{"compound": "anhydrous cadmium sulfate", "space_group": "Cmcm", "method": "GGA-PBEsol", "average volume per atom [Å^3/atom]": 12.2, "lab value": "CdSO4 (Pmn21): volume 12.12 Å³/atom (diffraction)"}
{"compound": "Br₆CsInZn", "space_group": "P312", "method": "GGA-PBEsol", "mean clamped-ion dielectric constant": 3.339, "n_avg (long-wavelength limit, mean over directions)": 1.827}
{"compound": "F₄O₂OsRb₂", "space_group": "C2/m", "system": "+1.5% shear strain between [010] and [100]", "method": "r2SCAN+D3(BJ)-ATM", "static dielectric constant ε0": 7.0}
{"compound": "AgNbO₄Rb₂", "space_group": "I-42m", "system": "on the lattice of Rb2KNbO4", "method": "TM", "calculated electronic band gap [eV]": 1.71}
{"compound": "sulfurous anhydride", "space_group": "P2₁2₁2₁", "system": "at 2 GPa", "method": "HSE06+D3(BJ)", "frequency of the lowest Γ-point optical mode (negative values denote imaginary frequencies) [cm^-1]": 68.60}
{"compound": "CrFe₄Pd", "space_group": "F-43m", "method": "MS1", "E_form [eV per atom]": 0.22}
{"compound": "CaZnGe", "space_group": "P4/nmm", "method": "GGA-PBEsol", "room-temperature resistivity [uOhm cm]": 52.0}
{"compound": "CaCu₂GeS₄", "space_group": "I222", "method": "GGA-PBEsol", "frequency of the lowest Γ-point optical mode (negative values denote imaginary frequencies) [cm^-1]": 54.93}
{"compound": "BaBi", "space_group": "P-62m", "method": "PET-OMat-S (machine-learned potential)", "average volume per atom [Å^3/atom]": 46.7}
{"compound": "GeNb₄Si₃Te₄", "space_group": "I-42m", "method": "r2SCAN+rVV10", "electronic density of states near the Fermi level (within about 0.4 eV) [states/eV per atom]": 0.448}
{"compound": "TaMoPt4", "space_group": "Pmmm", "method": "GGA-PBEsol", "frequency of the lowest Γ-point optical mode (negative values denote imaginary frequencies) [cm^-1]": 78.70}
{"compound": "Sc6GaN7", "space_group": "R-3", "method": "GGA-PBEsol", "average volume per atom [Å^3/atom]": 10.9}
{"compound": "γ-TiAl", "space_group": "P4/mmm", "method": "MS2", "average volume per atom [Å^3/atom]": 16.1}
{"compound": "Ga2In5As2Sb5", "space_group": "R3m", "method": "MACE-MPA-0 (machine-learned potential)", "remark": "without LO-TO splitting", "highest-frequency Γ mode without LO–TO splitting [cm^-1]": 221}
{"compound": "Co₂MoTaTi₂", "space_group": "Fmm2", "method": "SevenNet-l3i5 (machine-learned potential)", "frequency of the lowest Γ-point optical mode (negative values denote imaginary frequencies) [cm^-1]": 99.95}
{"compound": "IrMgSc₂", "space_group": "P4/mmm", "system": "on the lattice of MgSc2Ni", "method": "HSE03+SOC", "remark": "doubtful", "mean Fermi velocity ⟨vF⟩ [10⁵ m/s]": 3.904}